- cubic spinel Ge3N4: GGA-PBEsol density 6.521 g/cc, avg. NN distance rNN 1.925 Å, lattice parameter a 8.233 Å, first-shell ⟨d⟩ at the Ge site 1.970 Å [experimental value: density = 6.57 g/cm³ (γ, spinel), a = 8.213 Å (powder, X-ray diffraction)]
- rhombohedral Sc4In3N7 [R-3m, No. 166], ordered R-3m structure with 29% unlike-atom pairs: GGA-PBE density 6.063 g/cc, avg. NN distance rNN 2.285 Å, lattice parameter a 3.265 Å, lattice parameter c 55.40 Å